Simulation summary

When trigonal Y3PtZn2 (P-3m1, No. 164) is calculated with r2SCAN, the bulk resistivity at room temperature is 40.7 μΩ·cm.

When tetragonal Na2MgSnSe4 (I-4, No. 82) (at 1 GPa) is calculated with LDA (remark: doubtful: it relaxed to a cell whose proportions differ from the given one's by over 8%), the volume per atom is 26.1 Å^3/atom.

We ran HSE06 on Rb2Li2ZnCdSe4 (C222) (on the lattice of Rb2Li2MgZnSe4) and found that its theoretical E_g is 2.75 eV.

When tetragonal TiAg2 (I4/mmm, No. 139) is calculated with PET-OMat-S (machine-learned potential), the formation energy from the elements is 0.04 eV atom⁻¹.

We ran rVV10 on trigonal LaPtI (P-3m1, No. 164) (+0.75% biaxial strain in the (0001) plane) (remark: without LO-TO splitting) and found that its top zone-centre optical mode is 159 cm⁻¹.

When La6Al3Ga2Ge (C2) is calculated with HSE06, the theoretical E_g is 0.00 eV.

When rhombohedral Sr3TaVO8 (R3m, No. 160) (on the lattice of Sr3VAsO8) is calculated with TM, the theoretical E_g is 3.83 eV.

We ran HSE06 on Cs3RbTe4 (Pm) (remark: doubtful: it includes the strain energy of another functional's geometry) and found that its excess enthalpy over a mechanical mixture of Pbam CsTe and Pbam RbTe is 3.159 meV/atom.

When tetragonal Ba4Mn4Sn3Ge (I4mm, No. 107) is calculated with HSE06 (remark: not the ground state; doubtful), the formation energy from the elements is -0.52 eV atom⁻¹.

We ran PBEsol+D3(BJ) on cubic Ca3Mg (Pm-3m, No. 221) and found that its density of electronic states g(E) within roughly 0.2 eV on either side of the Fermi level is 1.227 states/eV per atom.

We ran PET-MAD-S 1.6 (machine-learned potential) on trigonal Hf3TaAl2C2 (P3m1, No. 156) and found that its formation energy from the elements is -0.75 eV atom⁻¹.

When tetragonal Co2AlGe (P4/mmm, No. 123) is calculated with HSE12s, the theoretical E_g is 0.00 eV.

We ran r²SCAN+D3(BJ) on orthorhombic SeO2 (Aea2, No. 41) (remark: doubtful) and found that its volume per atom is 16.1 Å^3/atom. Experimentally, SeO2 (P42/mbc) has a volume of 14.65 Å³/atom (173 K, diffraction).

When trigonal Pb3SrNb2O9 (P-3m1, No. 164) is calculated with r²SCAN+rVV10 (remark: doubtful), the hole effective mass m_h* harmonically averaged over directions is 0.639 m₀.

We ran HSE06 on trigonal Mg2HgZn3Te6 (P3m1, No. 156) (on the lattice of Cd2HgZn3Te6) and found that its theoretical E_g^dir is 1.361 eV.

We ran r2SCAN on orthorhombic Ba4Mg2CuAuSn4 (Imm2, No. 44) and found that its length of lattice vector a is 4.780 Å, its unit-cell parameter b is 20.08 Å, its c is 8.332 Å, its volumetric mass density is 5.537 g/cc and its average nearest-neighbor distance ⟨d_NN⟩ is 3.030 Å.